| crystal | space group | system | functional | remark | net spin moment [μB/atom] | measured |
|---|---|---|---|---|---|---|
| monoclinic GaPV2O8 | C2/m | - | WC | - | 0.17 | - |
| tetragonal Rb2MnF4 | I4/mmm | - | DFT (PBEsol) | - | 0.00 | - |
| monoclinic Ba2SrNiO4 | C2/c | - | r2SCAN meta-GGA | - | 0.25 | - |
| hexagonal Ni3In2Ge | P6/mmm | on the lattice of Ni3In2Sn | SCAN+rVV10 | - | 0.10 | - |
| tetragonal Cu2Co2PtNi | P4/mmm | - | DFT-LDA | - | 0.65 | - |
| tetragonal Sc3CoNiPt | I4/mmm | - | DFT (PBEsol) | - | 0.07 | - |
| trigonal Cu3Rh2Pt | P3m1 | on the lattice of Ru3Rh2Pt | LDA+SOC | - | 0.01 | - |
| FeBe3 | P4/mmm | -0.8% uniaxial strain along [110] | r²SCAN+SOC | not the ground state | 0.00 | - |
| tetragonal Co2FeGa | P4/mmm | on the lattice of Co2FeAl | HSE06 hybrid DFT | - | 1.40 | unstrained Co2FeGa (Fm-3m): saturation moment per atom = 1.29 μB (at 4.2 or 5 K) |
| L12 Pt3Fe | - | - | r2SCAN meta-GGA | - | 1.20 | Fe0.25Pt0.75 (alloy, Fm-3m): saturation moment per atom = 0.94 μB (4.2 K, magnetization) |
| Heusler MnRh2Si | - | - | HSE06 hybrid DFT | - | 1.26 | - |
| trigonal SrRuTeO6 | P312 | -2.4% uniaxial strain along [0001], other dimensions held | mBJ | - | 0.22 | - |